| Compound | Space group | System | Method | Remark | Result | measured |
|---|---|---|---|---|---|---|
| Cs2SCl4Br2 | I4/mmm | - | r2SCAN meta-GGA | - | effective mass of electrons 0.60 m_e | - |
| wurtzite CdTe | P63mc | +4.5% shear strain between [0001] and [11-20] | SCAN+rVV10 | - | harmonic mean of the directional hole effective masses 0.206 m_e; E_strained − E_unstrained 1.598 meV per atom; shear stress 0.430 GPa | unstrained CdTe (F-43m): hole mass 0.72 mₑ (of the heavy hole) |
| Cd3N2 | No. 12 | - | r2SCAN meta-GGA | - | V/N 15.3 Å³ per atom | - |
| Co7Ir | P4/mmm | - | r2SCAN meta-GGA | - | electronic density of states near the Fermi level (within about 0.2 eV) 0.904 states/eV per atom; near-E_F spin polarization -71.30 %; maximum spin magnetic moment on a single atom 1.969 μ_B | - |
| Hf6P3Se4S2 | C2/m | - | rev-vdW-DF2 | - | V/N 21.3 Å³ per atom | - |
| Ti10PdPt | No. 12 | - | TM | - | electronic density of states near the Fermi level (within about 0.4 eV) 1.393 states/eV per atom | - |
| La2ScAlO6 | No. 148 | - | WC | - | V/N 11.9 Å³ per atom | - |
| Pt3S3TeSe2 | No. 8 | ε_biax = -1.6% in the (001) plane | DFT (PBEsol) | - | longest S–neighbour distance in the first coordination sphere 2.431 Å; (001) out-of-plane strain 0.223 % | - |
| CO2 | No. 60 | P = 3 GPa | rVV10 | - | min. optical phonon freq. at Γ (imag. as negative) -37.06 1/cm | - |
| W4IrRhAl6 | P-3m1 | - | PET-OMAD-S (machine-learned potential) | - | G_Hill 135.8 GPa; VRH Young's modulus 335.6 GPa; single-crystal elastic constant C11 398.7 GPa; single-crystal elastic constant C12 86.85 GPa; single-crystal elastic constant C13 129.7 GPa; single-crystal elastic constant C33 418.4 GPa | - |
| Pt5ZnP | No. 123 | P = 5 GPa | DFT-LDA | - | electronic density of states near the Fermi level (within about 0.2 eV) 0.452 states/eV per atom | - |
| PbBi2ZrO6 | R3 | - | MACE-MPA-0+D3(BJ) (machine-learned potential) | without LO-TO splitting | highest-frequency Γ mode without LO–TO splitting 558 1/cm | - |
| ZrTiSe2Te2 | No. 156 | - | optB88-vdW | - | electronic density of states near the Fermi level (within about 0.2 eV) 0.310 states/eV per atom | - |
| ZrMnRhGe | No. 216 | - | RPA@r2SCAN | - | formation energy -0.50 eV per atom | - |
| Lu2ZnGe2 | No. 71 | lattice parameters set to Lu2ZnSi2 values | r2SCAN meta-GGA | - | Debye temperature from elastic constants 319.0 K | - |
| NbMo2Se2Te4 | P3m1 | - | r2SCAN+rVV10 | - | a-axis lattice constant 3.513 Å; lattice parameter c 21.20 Å; theoretical density 6.986 g cm⁻³; average distance from each atom to its closest neighbor 2.681 Å | - |